Simulation summary

We ran PBEsol on UCu2Si2 (space group I4/mmm) and found that its DOS within ~0.4 eV of E_F is 1.305 states/eV per atom, its spin polarization near the Fermi level is 67.00 % and its maximum local spin moment is 1.907 μ_B. Experimentally, UCu2Si2 (I4/mmm) has an ordered moment of 2 μB (for U, neutron powder diffraction).
When Si incorporated on the C sublattice in TaHfCN (space group P3m1) (substituted fraction x = 1/9) is calculated with mTASK, the DOS within ~0.4 eV of E_F is 0.177 states/eV per atom.
When S substituting for P in Y4AsPSe2 (space group P2/m) (1 in 4) is calculated with HSE06, the DOS within ~0.4 eV of E_F is 0.280 states/eV per atom.
We ran r2SCAN on a neutral Si-on-Ge antisite (next to 2 C) in Ge3Si5C6 (space group Cm) (42-atom cell) and found that its DOS within ~0.4 eV of E_F is 0.112 states/eV per atom.
We ran r2SCAN on a neutral Zn vacancy defect (site 5 of 5) in Zn7NiY2 (space group P-4m2) (30-site supercell) and found that its DOS within ~0.4 eV of E_F is 0.559 states/eV per atom.
When Mn incorporated on the Pt sublattice in tetragonal Pt2Si (substituted fraction x = 1/16) is calculated with AM05, the DOS within ~0.4 eV of E_F is 0.323 states/eV per atom.
When a neutral C vacancy defect (site 4 of 4) in VHf6C7 (space group C2/m) (42-site supercell) is calculated with r2SCAN, the DOS within ~0.4 eV of E_F is 0.198 states/eV per atom.
When Ta substituting for W (site 1 of 2) in W3O8 (space group P2/c) (16.7% Ta) is calculated with HSE06 (remark: doubtful: the average over energy may be far from the value at the Fermi level itself, and can even change the other way), the DOS within ~0.4 eV of E_F is 0.240 states/eV per atom.
We ran SG4 on Al2In5N3As4 (space group R3m) and found that its DOS within ~0.4 eV of E_F is 0.086 states/eV per atom.
We ran r2SCAN on Ge substituting for Ga in SrMgZnGa2 (space group I-4m2) (1 in 10) and found that its DOS within ~0.4 eV of E_F is 0.355 states/eV per atom.
When Al incorporated on the In sublattice in InIr2Zr (space group I4/mmm) (substituted fraction x = 1/8) is calculated with PBEsol, the DOS within ~0.4 eV of E_F is 0.261 states/eV per atom.
We ran HSE06 on Al2HfMg (space group P4/mmm) and found that its DOS within ~0.4 eV of E_F is 0.273 states/eV per atom.
When RhPtCu2 (space group Cm) is calculated with HSE06, the DOS within ~0.4 eV of E_F is 0.562 states/eV per atom.
We ran r2SCAN+D3(BJ)-ATM on a neutral Zr-on-Cu antisite defect in CuZr2P (space group Amm2) (28-site supercell) and found that its DOS within ~0.4 eV of E_F is 0.557 states/eV per atom.
We ran r2SCAN on a neutral Mg vacancy defect in Al2Au4YMg (space group R-3m) (32-site supercell) and found that its DOS within ~0.4 eV of E_F is 0.348 states/eV per atom.
We ran SCAN+rVV10 on Al2CuNiCo (space group P3m1) and found that its DOS within ~0.4 eV of E_F is 0.566 states/eV per atom.
We ran PBEsol on AlAgCo2 (space group P-6m2) and found that its DOS within ~0.4 eV of E_F is 1.146 states/eV per atom and its spin polarization near the Fermi level is -41.94 %.
We ran HSE03 on Si incorporated on the As sublattice (9-fold site) in Rh6CaAs4 (space group P-6m2) (substituted fraction x = 1/12) and found that its DOS within ~0.4 eV of E_F is 0.363 states/eV per atom.
When a (11-20) slab of Sc2AsTe (space group P6_3/mmc) (t_film = 3.9 Å) is calculated with HSE06, the DOS within ~0.4 eV of E_F is 0.490 states/eV per atom.
When P substituting for N (next to 4 Ti and 2 W) in Ti2W2N3 (space group I4/mmm) (1 in 15) is calculated with HISS, the DOS within ~0.4 eV of E_F is 0.260 states/eV per atom.
We ran r2SCAN on Co4FeSb4 (space group I4/m) and found that its DOS within ~0.4 eV of E_F is 0.587 states/eV per atom, its spin polarization near the Fermi level is -19.07 % and its maximum local spin moment is 3.000 μ_B.
When AgPdZnSi2 (space group C2) is calculated with optB88-vdW, the DOS within ~0.4 eV of E_F is 0.274 states/eV per atom.
We ran r2SCAN+SOC on Pd7Cu4Ga (space group P-3m1) (remark: doubtful: the average over energy may be far from the value at the Fermi level itself, and can even change the other way) and found that its DOS within ~0.4 eV of E_F is 0.564 states/eV per atom.
When the neutral O self-interstitial in Ni5O8 (space group R-3m) (26-site supercell) is calculated with PBEsol (remark: doubtful: the cells may be in different spin or electronic states, so their differences needn't come from the stated change), the DOS within ~0.4 eV of E_F is 0.427 states/eV per atom, the spin polarization near the Fermi level is 8.38 % and the maximum local spin moment is 1.398 μ_B.